DFT-LDA gives Ga2PSb [C2/m] a V/N of 19.4 Å3/atom. HSE12s predicts that Sc2Pd3In2 [R-3m, no. 166] has a V/N of 19.2 Å3/atom. r2SCAN meta-GGA gives MnFeNiGa [F-43m, no. 216] (at p = 5 GPa) a V/N of 11.4 Å3/atom. r2SCAN meta-GGA gives Y2ScGaN [P4/mmm, no. 123] a V/N of 19.8 Å3/atom. In experiments on unstrained ZnS (15-layer polytype, R3m), the volume is 19.85 Å³/atom (diffraction). DFT (PBEsol) gives 15R-zinc(II) sulfide [R3m, no. 160] (under uniaxial strain of +3.6% in the [11-20] direction) a V/N of 19.5 Å3/atom. optB88-vdW predicts that ScZrP2 [R-3m, no. 166] has a V/N of 18.7 Å3/atom. HISS gives diiron silicide (Fe2Si) [P-3m1, no. 164] ((0001) in-plane biaxial strain of +0.5%) (remark: doubtful) a V/N of 12.0 Å3/atom. PET-MAD-S 1.6+D3(BJ) (machine-learned potential) gives Ca3Cd2Cu2As4 [P-3m1, no. 164] ((11-20) in-plane biaxial strain of -1.5%) a V/N of 20.7 Å3/atom. r2SCAN meta-GGA gives ScAgGa [Cmcm] a V/N of 18.4 Å3/atom. HSE06 hybrid DFT gives In6P3SbAs2 [C2/m] a V/N of 22.6 Å3/atom. DFT (PBEsol) predicts that ordered Sc0.5In0.5WN3 [Pm, no. 6] ((100) in-plane biaxial strain of -1%) has a V/N of 13.9 Å3/atom. r2SCAN meta-GGA gives Ca2LaTaO6 [R-3] (-1.6% biaxial strain in the (0001) plane) a V/N of 14.2 Å3/atom.